First-principles data

Calculations on Bi2Mn3O9 (bismuth manganese oxide) (I23) with a Pourbaix diagram (r²SCAN+U, with tabulated energies of ions and oxides) yield a max. dissolved or volatilized atom fraction (O and H not counted, pH 14, E = 0.6 to 1.5 V) of 60 %, a volume ratio of oxygen-containing solid products to the parent phase at its least stable potential between 0.6 and 1.5 V at pH 14 of 0.50 and a maximum Pourbaix decomposition energy at pH 14 from 0.6 to 1.5 V of 0.26 eV per atom.